First-principles data

- BF4Na (C2221, #20): PBE average volume per atom 21.6 A^3/atom; vs observed: BF4Na (Cmcm): volume 12.11 Å³/atom (diffraction)
- B4CrLu (Pbam, #55): r2SCAN average volume per atom 9.4 A^3/atom
- AuHgPd2 (Fm-3m, #225): r2SCAN average volume per atom 16.9 A^3/atom
- Sm(SeO3)Cl (Pnma): r2SCAN+rVV10 average volume per atom 19.0 A^3/atom